| formula | symmetry | system | theory | remark | result | expt. |
|---|---|---|---|---|---|---|
| Ru<sub>2</sub>Cu<sub>2</sub>Zn<sub>3</sub>Cd | Fmmm | biaxially strained by +1% in the (001) plane | DFT (r2SCAN) | - | density of states within about 0.2 eV of the Fermi energy 0.393 states/eV per atom; E<sub>strain</sub> 2.311 meV/atom; mean biaxial stress (tension positive) 2.537 GPa | - |
| 2H delafossite AuAlO<sub>2</sub> | - | - | vdW-DF2 | - | mean atomic volume 12 Å³/atom | - |
| CaSi2O5 | C2/c | on the lattice of CaGe2O5 | DFT (r2SCAN) | - | static relative permittivity 14 | - |
| VMoIrRh | Pmmm | - | DFT (LDA) | - | mean atomic volume 14 Å³/atom | - |
| rutile SnO2 | P42/mnm | +1.6% uniaxial strain along [110] | DFT (r2SCAN) | without LO-TO splitting | highest phonon wavenumber at q = 0 (without LO–TO splitting) 750 cm^-1 | unstrained SnO2 (P42/mnm): highest zone-centre phonon 781 cm⁻¹ (Raman) |
| Sr<sub>2</sub>MgS<sub>3</sub> | P-3m1 | - | DFT (r2SCAN) | - | electron band mass 0.44 m₀ | - |
| Al<sub>6</sub>TeO<sub>12</sub> | R-3 | - | HSEsol | - | calculated direct gap E<sub>g</sub>,dir 5.826 eV; directionally averaged hole effective mass (harmonic mean) 1.145 m₀; Hill-averaged shear modulus G<sub>H</sub> 129.7 GPa; Young's modulus E in the Hill approximation 330.9 GPa; C11 421.5 GPa; C12 149.8 GPa | - |
| RbKAu<sub>2</sub>SeS | Amm2 | biaxially strained by -1% in the (001) plane | PET-MAD-S 1.6 (machine-learned potential) | - | E<sub>strain</sub> 0.571 meV/atom; mean biaxial stress (tension positive) -0.300 GPa | - |
| Ge6SiC | R3m | -0.5% uniaxial strain along [0001] | hybrid DFT (HSE06) | - | mean atomic volume 20 Å³/atom | - |
| CaGaAlS<sub>4</sub> | Cmcm | - | hybrid DFT (HSE06) | doubtful | directionally averaged hole effective mass (harmonic mean) 1.346 m₀ | - |
| In2GaAlP3As | Cm | on the lattice of In2GaAlP3Sb | MACE-MPA-0 (machine-learned potential) | - | frequency of the lowest Γ-point optical mode (negative values denote imaginary frequencies) 71.14 cm^-1 | - |
| MgAl<sub>2</sub>HfO<sub>6</sub> | R3 | - | DFT-PBEsol | - | electron band mass 0.62 m₀ | - |
| ZrVBr<sub>6</sub> | P-31m | at 3 GPa | HSE06+D3(BJ) | - | magnetization M 0.0 μB per atom | - |
| Mg<sub>2</sub>Zn<sub>2</sub>Se<sub>3</sub>S | Pc | - | DFT-PBEsol | - | average ε<sub>∞</sub> 5.626; n<sub>avg</sub> (long-wavelength limit, mean over directions) 2.372 | - |
| La<sub>4</sub>Ti<sub>3</sub>O<sub>12</sub> | R-3 | - | hybrid DFT (HSE06) | - | calculated band gap 4.6 eV | band gap 3.95 eV (powder, diffuse reflectance onset) |
| La<sub>2</sub>Sn<sub>2</sub>S<sub>3</sub>OCl<sub>2</sub> | Pm | - | hybrid DFT (HSE06) | - | calculated direct gap E<sub>g</sub>,dir 2.455 eV; directionally averaged hole effective mass (harmonic mean) 1.484 m₀ | - |
| SbInO<sub>3</sub> | Pna2<sub>1</sub> | - | DFT-PBEsol | without LO-TO splitting | highest phonon wavenumber at q = 0 (without LO–TO splitting) 579 cm^-1 | - |
| SrLaPSe | R3m | -0.8% biaxial strain in the (0001) plane | PET-MAD-S 1.6 (machine-learned potential) | - | mean atomic volume 29 Å³/atom | - |
| NbWSSe<sub>3</sub> | P3m1 | biaxially strained by +1.6% in the (0001) plane | HSE06+D3(BJ) | - | calculated band gap 0.0 eV | - |
| Ti<sub>4</sub>C<sub>3</sub>N | Pm-3m | - | BEEF-vdW | - | bulk modulus B<sub>0</sub> 257 GPa | - |
| GeSiO<sub>4</sub> | Cmmm | biaxially strained by -2% in the (001) plane | DFT-PBEsol | - | E<sub>strain</sub> 10.89 meV/atom; mean biaxial stress (tension positive) -10.04 GPa | - |
| Y3RuAl3Sn2 | P-62m | - | HISS | - | calculated band gap 0.0 eV | - |
| MnPtNi<sub>4</sub> | Cmmm | +0.75% uniaxial strain parallel to [100] | DFT (r2SCAN) | - | mean atomic volume 12 Å³/atom | - |
| AgCuHgSiTe<sub>4</sub> | I-4 | - | hybrid DFT (HSE06) | - | calculated band gap 0.7 eV | - |
| SrAuIn<sub>2</sub>Ge | I4mm | +0.5% uniaxial strain parallel to [110] | DFT (LDA) | - | calculated band gap 0.0 eV | - |
| monoclinic As<sub>2</sub>Se<sub>3</sub> | P2<sub>1</sub>/c | - | HSE06+D3(BJ) | - | calculated band gap 2.1 eV | band gap 1.99 eV (an indirect gap, at 10 K, by electroabsorption, on a single crystal) |
| Cu<sub>3</sub>AgCl<sub>4</sub> | I-42m | biaxially strained by -0.8% in the (001) plane | DFT (r2SCAN) | - | E<sub>strain</sub> 0.167 meV/atom; mean biaxial stress (tension positive) -0.161 GPa | - |
| MnP-type PdSi | - | - | PET-OMat-S (machine-learned potential) | - | frequency of the lowest Γ-point optical mode (negative values denote imaginary frequencies) 81.82 cm^-1 | - |
| Mn<sub>2</sub>CoSn | F-43m | - | PET-OMat-S (machine-learned potential) | - | formation energy 0.0 eV/atom | - |
| Li<sub>2</sub>TeIBr<sub>5</sub> | Cm | +2% uniaxial strain parallel to [100] | rVV10 | - | mean atomic volume 29 Å³/atom | - |
| Mo<sub>2</sub>Rh | I4/mmm | - | DFT (r2SCAN) | - | mean atomic volume 15 Å³/atom | - |
| TiMo<sub>3</sub>C<sub>2</sub>N<sub>2</sub> | I4/mmm | - | DFT-PBEsol | - | formation energy -0.5 eV/atom | - |